Calculated properties

Sc₂SSe₂ (Immm), at a pressure of 2 GPa by HSE12 → calculated smallest direct gap 2.107 eV
Mg₂YPt₂ (I4/mmm) by DFT-PBEsol → lowest optical phonon at the zone centre (negative if imaginary) 81.40 cm⁻¹
Si₃CGe₂ (I-4m2), -1.2% [110] uniaxial strain by DFT-HSE06 → energy relative to the unstrained cell 1.170 meV/atom, uniaxial stress, positive in tension -1.814 GPa
ZrRuAuZn (I-4m2) by DFT-PBEsol → calculated band gap 0.00 eV
beryllium telluride (BeTe) (F-43m), strained +2.25% in shear between [110] and [001] by GFN1-xTB (tight binding) (remark: without LO-TO splitting) → highest zone-center phonon 634 cm-1 [expt.: BeTe (F-43m): highest zone-centre phonon 461 cm⁻¹ (film, Raman scattering)]
Hf₂N₂O (I4/mmm) by DFT-r2SCAN → mean electronic relative permittivity 4.939, long-wavelength refractive index (mean over directions) 2.222, birefringence (extraordinary less ordinary index) -0.371
Y₂Rh₂Cu (Immm) by DFT-HSE06 → calculated band gap 0.00 eV
ZnPtSb (F-43m) by PET-MAD-S 1.6 (machine-learned potential) (remark: without LO-TO splitting) → highest zone-center phonon 151 cm-1